Crystal	Space group	observed	Functional	Remark	Result
Mn4O7	R-3	-	r²SCAN+U	-	largest atomic magnetic moment 4.10 μB; saturation magnetisation μ_0M_s 0.00 T; energy change from FM to the most stable non-FM ordering -10 meV per magnetic atom
SrEuCu4O8	I-4m2, tetragonal	-	HSE06	-	largest atomic magnetic moment 5.97 μB; saturation magnetisation μ_0M_s 0.44 T
Cr2FeC2	Cmcm, orthorhombic	-	r²SCAN	-	largest atomic magnetic moment 1.94 μB; saturation magnetisation μ_0M_s 0.00 T; abs(P(EF)) 0.00 %; energy change from FM to the most stable non-FM ordering -36 meV per magnetic atom
GdHf6NbO16	P1, triclinic	-	r²SCAN	the magnetic order is undecided	largest atomic magnetic moment 6.82 μB; saturation magnetisation μ_0M_s 0.29 T; energy change from FM to the most stable non-FM ordering 0.0 meV per magnetic atom
cubic NiO	-	ordered moment = 1.77 μB (rocksalt (cubic), antiferromagnetic, for Ni)	r²SCAN+rVV10	-	largest atomic magnetic moment 1.57 μB; saturation magnetisation μ_0M_s 0.00 T; energy change from FM to the most stable non-FM ordering -172.8 meV per magnetic atom
Ti5Fe4Tl2	Cmmm, orthorhombic	-	r²SCAN	the magnetic order is undecided	largest atomic magnetic moment 1.90 μB; saturation magnetisation μ_0M_s 0.08 T; abs(P(EF)) 24 %
Mn7(As3O6)2(OH)8	R-3, rhombohedral	-	r²SCAN+U+rVV10	the magnetic order is undecided	largest atomic magnetic moment 4.29 μB; saturation magnetisation μ_0M_s 0.11 T; energy change from FM to the most stable non-FM ordering -4 meV per magnetic atom
LaMgGe	P4/nmm, tetragonal	-	r²SCAN	-	largest atomic magnetic moment 0.30 μB; saturation magnetisation μ_0M_s 0.13 T; abs(P(EF)) 14 %; energy change from FM to the most stable non-FM ordering 29.9 meV per magnetic atom